DFT results

## m-GaTe
MACE-MPA-0 (a learned potential that was trained on PBE), at its own relaxed structure and not DFT's results
volume: 32.6 Å³ per atom
measured: volume = 29.94 Å³/atom (diffraction)

## Er3Al5O12 in Ia-3d
RPBE results
lattice constant a: 12.150 Å
measured: a = 11.983 Å (295 K, diffraction)

## rutile CoF₂
PBE0 results
remark: in its own antiferromagnetic order
magnetic moment: 0.00 μB per atom

## schafarzikite (FeSb₂O₄)
r2SCAN+U results
remark: with HSE06's ε∞
highest phonon at Γ with LO-TO splitting: 731 cm⁻¹